wolframite-type ZnMoO4 by G0W0 from r²SCAN → computed G0W0 band gap 3.62 eV; vs measured: band gap = 3.22 eV (wolframite)
BaBiO2Cl (Cmcm) by G0W0 from r²SCAN → computed G0W0 band gap 5.04 eV; vs measured: band gap = 3.71 eV (powder, UV-vis diffuse reflectance)
Cu2CdO4 (No. 88) by G0W0 from r²SCAN → computed G0W0 band gap 1.42 eV
B3 BeTe, atoms: as cut by G0W0 from r²SCAN → computed G0W0 band gap 3.24 eV; vs measured: band gap = 2.8 eV